DFT results

Within PBE, spinel Cr2MgO4 (constrained to the MgTi2O4 lattice) is found to have a calculated band-gap energy of 1.18 eV. Experiment gives Cr2MgO4 (Fd-3m) a band gap of 2.98 eV (nanostructure).

Within PBE+U, cubic Mn4ZnFeO8 in #216 is found to have a maximum spin magnetic moment on a single atom of 4.180 μ_B.

Within r2SCAN, monoclinic SnO2 in #9 is found to have a CBM effective mass of 0.49 m_0. As measured, SnO2 (P42/mnm) has an electron mass of 0.3 m_e (density-of-states).

rhombohedral Co3RhSi4 in #146 (+1.6% isotropic strain within the (0001) plane) was studied in PBE, where its calculated band-gap energy equals 0.00 eV.

monoclinic Pt3IrSi4 in #6 (ε_[001] = -1%, uniaxial) was studied in PET-OMat-S (machine-learned potential), where its cell volume per atom equals 15.0 Å^3/atom.

Within PBEsol, rhombohedral ordered InP0.5Sb0.5 in #166 is found to have a density of states at the Fermi level of 0.504 states/eV per atom, a G_Hill of 23.78 GPa, a Hill Young's modulus EH of 63.69 GPa, an elastic stiffness c11 of 98.18 GPa, an elastic stiffness c12 of 51.06 GPa and an elastic stiffness c13 of 49.33 GPa.

Within r2SCAN, orthorhombic ordered Sn0.25Si0.75C in #38 is found to have a formation energy from the elements of 0.03 eV/atom.

rhombohedral Si7C3 in #160 (+0.75% isotropic strain within the (0001) plane) was studied in PBE, where its lattice parameter c equals 43.92 Å, its mass per unit volume equals 2.832 g/cm3, its average nearest-neighbor distance ⟨dNN⟩ equals 1.992 Å, its shortest C–neighbor distance in the first coordination shell equals 1.897 Å, its longest C–neighbour distance in the first coordination sphere equals 1.984 Å and its strain along the (0001) plane normal equals -0.389 %.